Rh5Co [P2/m], spin spiral, turn angle 120° by DFT-PBEsol (remark: doubtful) -> total magnetic moment per atom 0.00 μ_B/atom
VCu7 [Fm-3m] by MVS -> total magnetic moment per atom 0.39 μ_B/atom
FeAlSn [I4mm], (001) biaxial strain, ε = +2.25% by PBEsol+SOC -> total magnetic moment per atom 0.33 μ_B/atom
MnSeO4 [Cmcm], -2.25% biaxial strain in the (001) plane by DFT (r2SCAN) -> total magnetic moment per atom 0.83 μ_B/atom
V5Ru4Co [P4/mmm], under biaxial strain of -2.25% in the (001) plane, other dimensions fixed by DFT-PBEsol -> total magnetic moment per atom 0.16 μ_B/atom
PtAu2Fe4 [Cmmm] by DFT-PBEsol -> total magnetic moment per atom 1.62 μ_B/atom
CoNiAl2 [Fm-3m] by AM05 -> total magnetic moment per atom 0.00 μ_B/atom
ZnMn2CrO6 [R3], under biaxial strain of +1.5% in the (0001) plane, other dimensions fixed by DFT (r2SCAN) -> total magnetic moment per atom 0.40 μ_B/atom
PuIr2Si2 [P4/nmm] by PBEsol+SOC (remark: not the ground state) -> total magnetic moment per atom 0.89 μ_B/atom
HfFe6Ge6 [P6/mmm] by BLYP -> total magnetic moment per atom 0.73 μ_B/atom
BaCu3O4 [Cmmm], uniaxially strained by -0.75% along [100] by DFT-PBEsol (remark: doubtful) -> total magnetic moment per atom 0.06 μ_B/atom
CuGe2O5 [P-1], on the lattice of CdGe2O5 by DFT (r2SCAN) -> total magnetic moment per atom 0.12 μ_B/atom
Fr2CuCl5 [P4/mmm], (001) biaxial strain, ε = +0.75% by DFT-PBEsol (remark: doubtful: the k-mesh, or the interpolation on it, may be too coarse) -> total magnetic moment per atom 0.09 μ_B/atom
MnTiF6 [Fm-3m], (111) biaxial strain, ε = -1% by DFT (r2SCAN) -> total magnetic moment per atom 0.62 μ_B/atom
Rh2CoAl3 [P4/mmm] by LAK -> total magnetic moment per atom 0.09 μ_B/atom
LuCr2AlO6 [R3], in the unit cell of ScCr2AlO6 by r2SCAN+rVV10 -> total magnetic moment per atom 0.60 μ_B/atom
CoFeBi2O8 [Cmmm], (100) biaxial strain, ε = +0.75% by DFT (r2SCAN) -> total magnetic moment per atom 0.39 μ_B/atom
Ta3NbFe4Co4Ga4 [P-43m], -1.5% biaxial strain in the (111) plane by DFT (r2SCAN) -> total magnetic moment per atom 0.25 μ_B/atom
C8H28F6N2O4V2 [P-1], pressure: 0.5 GPa by r2SCAN+rVV10 -> total magnetic moment per atom 0.04 μ_B/atom
tetragonal Sr2FeMoO6 [I4/m] by DFT (r2SCAN) -> total magnetic moment per atom 0.40 μ_B/atom; vs measured: saturation moment per atom = 0.36 μB (double perovskite)
MnCoTiSi2 [I-4m2] by DFT (LDA) -> total magnetic moment per atom 0.42 μ_B/atom
LiCoFeO3 [C2] by r2SCAN-L -> total magnetic moment per atom 0.17 μ_B/atom
Pd4NiCoSn2 [Pmmm] by hybrid DFT (HSE06) -> total magnetic moment per atom 0.23 μ_B/atom
ZrRuCoAl [F-43m], in the unit cell of ZrRuCoGa by DFT (r2SCAN) -> total magnetic moment per atom 0.00 μ_B/atom
Mn4NiAl5 [P4/mmm] by DFT (r2SCAN) -> total magnetic moment per atom 1.07 μ_B/atom; vs measured: Ni0.2Mn0.8Al (alloy, Pm-3m): saturation moment per atom = 0.62 μB (4 K, vibrating sample magnetometry)
Ba2CoSeO6 [Fm-3m] by PBEsol+SOC -> total magnetic moment per atom 0.30 μ_B/atom
VScO3 [P63/mmc] by hybrid DFT (HSE06) -> total magnetic moment per atom 0.40 μ_B/atom
NpCr2Ge2 [I4/mmm] by PBEsol+U -> total magnetic moment per atom 0.75 μ_B/atom
CoRhCl6 [R-3], pressure: 6 GPa by DFT (LDA) -> total magnetic moment per atom 0.38 μ_B/atom
Fe4NiGa2 [R-3m], (0001) biaxial strain, ε = +0.75% by MS-B86bl -> total magnetic moment per atom 1.31 μ_B/atom
MnSi6 [Cmcm], in the unit cell of MnAl6 by TM -> total magnetic moment per atom 0.27 μ_B/atom
Ba4CrCuF12 [C2/m] by DFT (r2SCAN) -> total magnetic moment per atom 0.17 μ_B/atom